Q: What does PET-OMat-S (machine-learned potential) give for Ga₃AlN₃As [P3m1] (under +1.2% shear between [11̄00] and [112̄0])?
A: The lowest optical phonon frequency at Γ (imaginary shown as negative) is 66.45 1/cm.

Q: What does PET-MAD-S 1.6 (machine-learned potential) give for Ti₃CuN₂ [P6₃/mmc]?
A: The lowest optical phonon frequency at Γ (imaginary shown as negative) is 48.21 1/cm.

Task: estimate the HSE06+D3(BJ) result for La2IrNi [R3m].
Answer: lowest optical phonon frequency at Γ (imaginary shown as negative) 61.08 1/cm

Task: estimate the PET-OMat-S (machine-learned potential) result for Cu2HgGeSSe3 [Cm] (at 2 GPa).
Answer: lowest optical phonon frequency at Γ (imaginary shown as negative) 26.53 1/cm

Task: estimate the r2SCAN+D3(BJ) result for γ-indium monoselenide [R3m] (-2% equibiaxial strain in (0001)).
Answer: lowest optical phonon frequency at Γ (imaginary shown as negative) 40.52 1/cm, isotropic average of the lattice thermal conductivity tensor at 300 K 8.819 W/m·K, phonon thermal conductivity κph in the plane normal to c at 300 K 12.45 W/m·K, lattice thermal conductivity κL along c at 300 K 1.547 W/m·K and average lattice thermal conductivity of the isotopically pure crystal at 300 K 9.011 W/m·K
Measurements on unstrained InSe (R3m) find a thermal conductivity of 8.5 W/(m K) (in the basal plane, 295 K, beam-offset time-domain thermoreflectance) and a thermal conductivity of 0.76 W/(m K) (along c, 295 K, time-domain thermoreflectance). Measurements on unstrained InSe (γ, R3m) find a thermal conductivity of 8.5 W/(m K) (in the basal plane).

Q: What does PET-OMat-S (machine-learned potential) give for LaPd₄Zn₂ [I4/mmm]?
A: The lowest optical phonon frequency at Γ (imaginary shown as negative) is 53.31 1/cm.

Q: What does GGA-PBEsol give for RbK₂TlBr₄ [P2/m] (+3.6% equibiaxial strain in (001))?
A: The lowest optical phonon frequency at Γ (imaginary shown as negative) is 28.58 1/cm, the average high-frequency dielectric constant is 3.051 and the orientationally averaged refractive index in the long-wavelength limit is 1.747.

Q: What does r2SCAN+D4 give for CdLuNO [Pmma]?
A: The lowest optical phonon frequency at Γ (imaginary shown as negative) is 58.64 1/cm.

Task: estimate the r²SCAN result for InGaAl2N4 [Pmm2].
Answer: lowest optical phonon frequency at Γ (imaginary shown as negative) 123.6 1/cm, average high-frequency dielectric constant 5.214 and orientationally averaged refractive index in the long-wavelength limit 2.284

Task: estimate the GGA-PBEsol result for ZnGa₂SiN₄ [Pmm2].
Answer: lowest optical phonon frequency at Γ (imaginary shown as negative) 135.7 1/cm, isotropic average of the lattice thermal conductivity tensor at 300 K 52.77 W/m·K and average lattice thermal conductivity of the isotopically pure crystal at 300 K 56.49 W/m·K

Task: estimate the GGA-PBEsol result for SnSi₂ [I4̄m2] (at 4 gigapascals).
Answer: lowest optical phonon frequency at Γ (imaginary shown as negative) 54.36 1/cm, isotropic average of the lattice thermal conductivity tensor at 300 K 33.43 W/m·K, phonon thermal conductivity κph in the plane normal to c at 300 K 37.64 W/m·K and average lattice thermal conductivity of the isotopically pure crystal at 300 K 36.54 W/m·K

Task: estimate the PET-OMAD-S (machine-learned potential) result for W₂Ru₅Cu [Amm2].
Answer: lowest optical phonon frequency at Γ (imaginary shown as negative) 88.60 1/cm

Q: What does r²SCAN give for beta-gallium oxide (+1.2% equibiaxial strain in (100))?
A: The lowest optical phonon frequency at Γ (imaginary shown as negative) is 110.1 1/cm, the average high-frequency dielectric constant is 3.801 and the orientationally averaged refractive index in the long-wavelength limit is 1.950.
In experiments on unstrained Ga2O3 (C2/m), the refractive index is 1.84 (single crystal, at 980 nm, lower of two values). In experiments on unstrained Ga2O3 (β, C2/m), the electronic permittivity is 3.6.

Task: estimate the vdW-DF2 result for Ag₂CuTaTe₄ [P4̄2m].
Answer: lowest optical phonon frequency at Γ (imaginary shown as negative) 28.86 1/cm

Q: What does rVV10 give for HfZr₄Se₁₀ [P3̄m1] (under uniaxial strain of +3% in the [112̄0] direction)?
A: The lowest optical phonon frequency at Γ (imaginary shown as negative) is 13.48 1/cm.

Task: estimate the GGA-PBEsol result for Sr₂ThLi₂S₅ [C2/m].
Answer: lowest optical phonon frequency at Γ (imaginary shown as negative) 68.98 1/cm, average high-frequency dielectric constant 5.558 and orientationally averaged refractive index in the long-wavelength limit 2.357

Q: What does vdW-DF2 give for SrMgOTe [P6₃mc]?
A: The lowest optical phonon frequency at Γ (imaginary shown as negative) is 48.69 1/cm.

Task: estimate the GGA-PBEsol result for Mg₂Zn₃CdS₂Se₄ [P1].
Answer: lowest optical phonon frequency at Γ (imaginary shown as negative) 49.53 1/cm

Q: What does GGA-PBEsol give for Al₄BAs₄Sb [R3m]?
A: The lowest optical phonon frequency at Γ (imaginary shown as negative) is 41.01 1/cm.

Task: estimate the GGA-PBEsol result for LaAlPb [I4₁md].
Answer: lowest optical phonon frequency at Γ (imaginary shown as negative) -83.30 1/cm

Task: estimate the GGA-PBEsol result for AgNbWAl₉ [Fmm2].
Answer: lowest optical phonon frequency at Γ (imaginary shown as negative) -51.94 1/cm

Task: estimate the HSE06+D3(BJ) result for seleninyl fluoride [P1].
Answer: lowest optical phonon frequency at Γ (imaginary shown as negative) 88.26 1/cm

Task: estimate the r²SCAN result for Cd₄Zn₃S₅Te₂ [R3m] (+0.5% equibiaxial strain in (0001)).
Answer: lowest optical phonon frequency at Γ (imaginary shown as negative) 17.86 1/cm

Task: estimate the GGA-PBEsol result for CuZnAs [P6₃mc] (+0.8% equibiaxial strain in (112̄0)).
Answer: lowest optical phonon frequency at Γ (imaginary shown as negative) 30.42 1/cm

Task: estimate the r²SCAN result for MnPd₂Pb [Fm3̄m].
Answer: lowest optical phonon frequency at Γ (imaginary shown as negative) 90.42 1/cm

Q: What does MACE-MPA-0 (machine-learned potential) give for Al₂In₂N₂PAs [Pmm2] (+2% equibiaxial strain in (100)) (remark: doubtful: it relaxed to a cell whose proportions differ from the given one's by over 8%)?
A: The lowest optical phonon frequency at Γ (imaginary shown as negative) is 64.36 1/cm.

Q: What does GGA-PBEsol give for In₅PAs₂Sb₂ [C2/m] (under +6.75% shear between [001] and [010])?
A: The lowest optical phonon frequency at Γ (imaginary shown as negative) is 27.03 1/cm.

Q: What does PET-OMAD-S (machine-learned potential) give for In₄GaAs₄Sb [I4̄m2]?
A: The lowest optical phonon frequency at Γ (imaginary shown as negative) is 35.52 1/cm.

Task: estimate the r²SCAN result for AlSbO₃ [R3m].
Answer: lowest optical phonon frequency at Γ (imaginary shown as negative) 210.1 1/cm

Task: estimate the GGA-PBEsol result for ZnCuAg₄ [C2/m].
Answer: lowest optical phonon frequency at Γ (imaginary shown as negative) 52.21 1/cm

Q: What does rVV10 give for Hf₂ZrSeTe₅ [P3m1] (at 2 gigapascals)?
A: The lowest optical phonon frequency at Γ (imaginary shown as negative) is 23.33 1/cm.

Q: What does GGA-PBEsol give for Ag₂CdSiTe₄ [I4̄2m] (keeping the Ag₂CdGeTe₄ lattice)?
A: The lowest optical phonon frequency at Γ (imaginary shown as negative) is 30.08 1/cm.